formula  symmetry  system  experimental value  functional  remark  cell volume per atom [Å³ per atom]
trigonal Ga3AsP2  P3m1  -  -  SevenNet-0 (machine-learned potential)  -  21.7
rhombohedral Zn7S4Se3  R3m  R3m ordered phase, 14% dissimilar pairs  -  PET-OMat-S+D3(BJ) (machine-learned potential)  -  20.8
HfMn6Sn6  P6/mmm  -0.75% uniaxial strain along [0001]  -  PBEsol  -  16.5
tetragonal BaCaRu2O6  I-42m  -  -  PBE  -  12.6
tetragonal Ba2TiVO6  P4/mmm  +2% axial strain in the [001] direction  -  r²SCAN  -  12.6
barium monoferrite (BaFe2S4)  -  -  -  r²SCAN  -  22.9
BaPd2P2  P4/mmm  -  -  PET-OMat-S (machine-learned potential)  -  21.3
hexagonal Ta5N6  P63/mcm  -0.5% axial strain in the [11-20] direction  unstrained Ta5N6 (P63/mcm): volume 10.92 Å³/atom (diffraction)  PBE  -  11.2
Sc2GeTe4  R3m  -  -  LDA  -  27.2
tetragonal ScTiN2  P4/mmm  external pressure of 10 GPa  -  r²SCAN  -  10.0
rhombohedral NaPSSe  R3m  -  -  PET-OMAD-S+D3(BJ) (machine-learned potential)  -  18.8
orthorhombic Sb2TiAlO6  Pmm2  external pressure of 5 GPa  -  PBEsol  -  11.5
Ag3As  Pmm2  -2% biaxial strain in the (001) plane  -  PBEsol  -  17.0
monoclinic magnesium metavanadate  C2/m  -  volume 11.28 Å³/atom (diffraction)  PBEsol  -  13.1
tetragonal Mg4NPCl2  I-4m2  -  -  PET-OMAD-S (machine-learned potential)  -  16.9
Dy18MnFe2Bi6  Amm2  -  -  PBE  -  28.2
monoclinic WTaCN  Pm  (001) in-plane biaxial strain of +3%  -  SevenNet-0 (machine-learned potential)  -  11.4
orthorhombic Hf2Nb3CN4  Immm  -  -  PBEsol  -  11.0
tetragonal GeInSbSe4  I-4m2  -  -  PBE  -  26.3
TiNbO4  I-4m2  at 5 GPa  -  MACE-MPA-0 (machine-learned potential)  -  12.1
tetragonal MgLaLuO4  I4mm  external pressure of 6 GPa  -  MACE-MPA-0 (machine-learned potential)  -  12.2
L12 NbRu3  -  -  -  r2SCAN+rVV10  -  14.5
trigonal Te  P3121  -0.75% uniaxial strain along [11-20]  unstrained Te (P3121): volume 33.99 Å³/atom (diffraction)  PBE  -  35.2
PbHF  F-43m  -  -  PBEsol  doubtful  16.2
hexagonal KGeAsCl2  P-6m2  external pressure of 4.5 GPa  -  LDA  -  24.2
4H-SiC  P63mc  +3% uniaxial strain along [0001]  unstrained SiC (27-layer polytype, R3m): volume 10.34 Å³/atom (diffraction)  PBE  -  10.8
rhombohedral BiFeO3  R3c  +3% uniaxial strain along [0001]  unstrained BiFeO3 (R3c): volume 12.46 Å³/atom (298 K, diffraction)  MACE-MPA-0 (machine-learned potential)  not the ground state  13.4
tetragonal SrPbRu2O6  I-42m  -  -  MACE-MPA-0 (machine-learned potential)  -  12.7
pyrite-type platinum diphosphide  Pa-3  -  volume 15.40 Å³/atom (diffraction)  SevenNet-l3i5 (machine-learned potential)  -  15.9
paraelectric hexagonal yttrium manganite  -  -  YMnO3 (P63cm): volume 12.52 Å³/atom (200 K, diffraction)  SevenNet-0 (machine-learned potential)  -  13.1
low cristobalite (silica)  -  (110) in-plane biaxial strain of +1%  unstrained SiO2 (P41212): volume 14.27 Å³/atom (296 K, diffraction)  non-SCC DFTB (tight binding)  -  13.8
hcp Pt  P63/mmc  -  Pt (Fm-3m): volume 15.08 Å³/atom (diffraction)  r2SCAN+rVV10  -  15.2